First-principles data

Formula & Symmetry & System & Functional & Remark & Highest phonon wavenumber at q = 0 (without LO–TO splitting) [cm-1] & lab value \\
\hline
Mn2Fe5Ni & Amm2 & - & MEAM (force field) & without LO-TO splitting & 278 & - \\
SnYSbS$_4$ & #119 & - & PET-MAD-S 1.6 (machine-learned potential) & without LO-TO splitting & 263 & - \\
CoNiAs$_2$ & #164 & -1.6% uniaxial deformation along [11$\bar{2}$0] & PET-MAD-S 1.6 (machine-learned potential) & without LO-TO splitting & 306 & - \\
Ru5NiGe3Si3 & Imm2 & - & SevenNet-l3i5 (machine-learned potential) & without LO-TO splitting & 286 & - \\
B2 CoGa & #221 & -3.6% uniaxial deformation along [110] & PET-OMAD-S (machine-learned potential) & without LO-TO splitting & 252 & - \\
Y$_2$TaNbO$_8$ & #5 & +0.75% uniaxial deformation along [001] & MACE-MPA-0 (machine-learned potential) & without LO-TO splitting & 772 & - \\
SnSi$_5$ & #44 & under biaxial strain of -2% in the (001) plane & PET-OMAD-S (machine-learned potential) & without LO-TO splitting & 500 & - \\
rhombohedral KNbO3 & R3m & -0.8% biaxial strain in the (0001) plane & LDA & without LO-TO splitting & 577 & unstrained KNbO3 (R3m): highest zone-centre phonon = 600 cm⁻¹ (A1(TO) frequency) \\